Computed values

PbCdS2 (P4/mmm), at 6 GPa / PBEsol / volume: 21 Å3/atom
W₂Mo₂S₅Se₃ (P3m1, #156), (0001) in-plane biaxial strain of +2.4% / r2SCAN+D3(BJ) / volume: 20 Å3/atom
InGa₇PAs₇ (Cm, #8), (001) in-plane biaxial strain of +2% / MACE-MPA-0+D3(BJ) (machine-learned potential) / volume: 24 Å3/atom
CsS2 (I4/mmm) / PBE / volume: 37 Å3/atom
double perovskite Ba2FeMoO6 (Fm-3m) / PET-OMat-S (machine-learned potential) / volume: 14 Å3/atom [observed: volume = 13.13 Å³/atom (diffraction)]
Si₂GeC (P4̄m2, #115), uniaxial strain ∥ [110]: +1.6% / PET-OMat-S (machine-learned potential) / volume: 15 Å3/atom
Ta5Al2C3 (R-3m) / PBE / volume: 14 Å3/atom
Pb₅C₄Ge (Imm2, #44) / PBEsol / volume: 21 Å3/atom